First-principles data

[MACE-MPA-0 (machine-learned potential)] Y3LuAg2O4 in Amm2, no. 38: incompressibility = 71 GPa
[GGA-PBEsol] MgZrO3 in R3c (remark: without LO-TO splitting): highest Γ-point phonon frequency = 731 cm-1
[HSE03] LaPtAs in I41md, +3% biaxial strain in the (110) plane: calculated band gap = 0.00 eV
[r²SCAN] CaIrPd in Imma, no. 74: formation energy from the elements = -0.58 eV/atom
[GGA-PBEsol] HfCoNiSi3 in R3m, no. 160, under biaxial strain of -1% in the (0001) plane (remark: without LO-TO splitting): highest Γ-point phonon frequency = 357 cm-1
[WC] Hf2PdAl3 in R-3m, no. 166 (remark: doubtful: it includes the strain energy of another functional's geometry): formation energy from the elements = -0.63 eV/atom
[BEEF-vdW] H2I3 in Fdd2 (remark: doubtful: it relaxed to a cell whose proportions differ from the given one's by over 8%): density of electronic states g(E) within roughly 0.2 eV on either side of the Fermi level = 0.594 states/eV per atom
[HSE06] BeMg4Se3Te2 in Imm2, no. 44: effective mass of electrons = 0.22 mₑ
[GGA-PBEsol] In3Au6Bi2Sb in P1: average volume per atom = 22.1 Å³ per atom
[GGA-PBEsol] CaZrO3 in R3c: ε_s = 22.9 [lab value: CaZrO3 (orthorhombic perovskite, Pnma): static permittivity = 30]
[HSE06] zinc metagermanate ilmenite, (11-20) plane strained biaxially by +3%, remaining dimensions unchanged: calculated E_g (direct) = 4.027 eV
[HSE06] Na3ScO3 in Pm-3m, no. 221: formation energy from the elements = -2.14 eV/atom
[r²SCAN] Ag2TiCrS4 in P2/m, no. 10, in the unit cell of Na2TiCrS4: mean distance to the closest neighbouring atom = 2.558 Å, avg. NN distance at the Ag site (6 neighbors) = 2.810 Å
[r²SCAN+rVV10] V6Mo3MnCr2 in Cmmm, no. 65, [010] axis strained uniaxially by +1.2%: calculated band gap = 0.00 eV
[GGA-PBEsol] Sr2AuBiO6 in C2/m, no. 12: ε_s = 17.3
[BEEF-vdW] Ti2Ru2C3N in Cmmm, no. 65: formation energy from the elements = -0.15 eV/atom
[HSE06] RuPdGa2 in Fm-3m, no. 225: formation energy from the elements = -0.61 eV/atom
[r²SCAN+D3(BJ)+SOC] tantalum hemicarbide in R-3m, no. 166, in the unit cell of Zr2C (remark: doubtful: so small a gap may close between the k-points): calculated band gap = 0.04 eV [lab value: unstrained Ta2C (hexagonal L'3 type, P63/mmc): band gap = 0 eV (a metal, no gap)]
[r²SCAN+D4] Ca2ZnTe3 in P-3m1, no. 164: average volume per atom = 29.0 Å³ per atom
[HSE06] Zr3RhGa5 in P-62m, no. 189 (remark: doubtful: it includes the strain energy of another functional's geometry): formation energy from the elements = -0.80 eV/atom
[LDA] Na2NiO2 in R-3m, no. 166: density of electronic states g(E) within roughly 0.2 eV on either side of the Fermi level = 0.505 states/eV per atom, electron spin polarization in an energy window around E_F = 73.81 %, largest on-site spin moment = 1.033 μB
[HSE06] Au3SbSe4 in P-43m, no. 215: density of electronic states g(E) within roughly 0.2 eV on either side of the Fermi level = 0.638 states/eV per atom
[BEEF-vdW] LaMgGa2Al in I-4m2, no. 119: average volume per atom = 21.9 Å³ per atom
[RPA@r²SCAN] Ga3AlN3P in P3m1, no. 156: formation energy from the elements = -0.51 eV/atom
[LDA] In2Al2SbAs3 in P-4m2, no. 115, [001] axis strained uniaxially by -0.75%: calculated E_g (direct) = 0.389 eV
[r²SCAN] Tl2ZrCl4I2 in C2/m: hole effective mass m_h* harmonically averaged over directions = 0.806 mₑ, largest normal-mode wavenumber at the simulation cell's Brillouin-zone center = 305.5 cm-1
[HSE06] BeHgZn2S4 in R3m: calculated band gap = 2.06 eV
[MACE-MPA-0 (machine-learned potential)] Zr4CO3 in Pm-3m, no. 221: incompressibility = 249 GPa
[GGA-PBEsol] BaSrGe in F-43m, no. 216: longitudinal sound velocity v_l (polycrystalline) = 3.094 km/s, v_t (polycrystal) = 1.645 km/s, Debye characteristic temperature from elastic data = 161.4 K
[GW (G₀W₀@HSE06)] RbMg4Sb3 in R-3m: calculated E_g (direct) = 1.855 eV
[DSH] CsClF2 in Pnnm, no. 58: calculated band gap = 9.40 eV
[PET-OMAD-S (machine-learned potential)] ordered InAs0.2Sb0.8 in R3m, no. 160: C44 = 18.02 GPa, Poisson's ratio from the Hill-averaged bulk and shear moduli = 0.294, empirically estimated Vickers hardness = 3.108 GPa, longitudinal sound velocity v_l (polycrystalline) = 3.529 km/s, v_t (polycrystal) = 1.907 km/s, Debye characteristic temperature from elastic data = 196.9 K